Simulation summary

At the DFT (PBEsol) level, the Cd_Sn defect in rhombohedral CrRu2Sn (space group R-3m, No. 166) (1 in 8) shows a substitution energy of 1.9 eV.
At the DFT (PBEsol) level, the Pd_Pt defect (4-fold site) in tetragonal Ba2Pt3AuGa4 (space group P-4m2, No. 115) (1 in 12) shows a density of states within about 0.4 eV of the Fermi level of 0.548 states/eV per atom.
At the DFT (PBEsol) level, the neutral La_In defect in cubic La6In2O (space group Fm-3m, No. 225) (36-atom cell, from the pure elements) shows a formation energy of 2.0 eV.
According to r2SCAN meta-GGA, the Cl_F defect (next to 1 Co) in trigonal BiCo2F9 (space group P321, No. 150) (1 in 27) (remark: not the ground state) has a mean distance from the doped site to its nearest neighbour of 2.367 Å.
At the r2SCAN meta-GGA level, orthorhombic ScLuS3 (space group Pnma, No. 62) shows a volume of 21 Å³/atom.
According to HSE06 hybrid DFT, the Pb_Al defect in tetragonal Fe2AlB2 (space group P4/mbm, No. 127) (1 in 6) has a density of states within about 0.4 eV of the Fermi level of 0.133 states/eV per atom, a spin polarisation near the Fermi level of 22.42 %, a net spin moment of the cell of 19.01 μB and a largest spin moment on one atom of 1.841 μB.
According to DFT (PBEsol), monoclinic TiCoSi(010) (space group P21/m, No. 11) (3.6 Å film) has a density of states within about 0.2 eV of the Fermi level of 0.889 states/eV per atom, a spin polarisation near the Fermi level of 3.22 % and a largest spin moment on one atom of 0.496 μB.
At the r2SCAN meta-GGA level, a neutral In vacancy (site 2 of 3) in CoIn6 (space group P4/mmm) (28-atom cell) shows a mean outward shift of the defect site's first shell of neighbours of -0.119 Å and a largest shift of a host atom of 0.287 Å.
At the HSE12s level, an isolated sheet of monoclinic Sb2SeTe2 (space group P21/m, No. 11) (3 layers) shows a calculated band gap of 0.7 eV. As measured, bulk Sb2SeTe2 (alloy, R-3m) has a band gap of 0.42 eV (98 K, FTIR).
According to r2SCAN+D3(BJ), an isolated sheet of monoclinic ordered In0.5Al0.5Cl3 (space group C2, No. 5) (4 layers) has an electron affinity of 3.8 eV.
According to MACE-MPA-0 (machine-learned potential), Na2LiRhH6 (space group Fm-3m) has a lowest optical phonon at the zone centre (negative if imaginary) of 136.9 cm⁻¹.
At the optB88-vdW level, Hf2ZrIn3 (space group Cmmm) shows a density of states within about 0.2 eV of the Fermi level of 0.637 states/eV per atom.
At the HISS level, orthorhombic Zr2AuC(100) (space group Cmcm, No. 63) (4.9 Å film) (remark: doubtful: it includes the strain energy of another functional's geometry) shows a surface energy of 2.4 J/m2.
At the HSEsol level, an isolated sheet of monoclinic SbS2 (space group C2/m, No. 12) (4 layers) shows a calculated smallest direct gap of 1.647 eV.
According to MACE-MPA-0 (machine-learned potential), Hg substituting for Zn (next to 2 Ge and 1 Zn) in La2Zn3Ge (space group Pmm2) (1 in 12) has a substitution energy of 0.1 eV.
At the r2SCAN meta-GGA level, cubic VRhSb(110) (space group F-43m, No. 216) (6.4 Å film) shows a density of states within about 0.2 eV of the Fermi level of 0.510 states/eV per atom, a spin polarisation near the Fermi level of 24.54 % and a largest spin moment on one atom of 1.903 μB.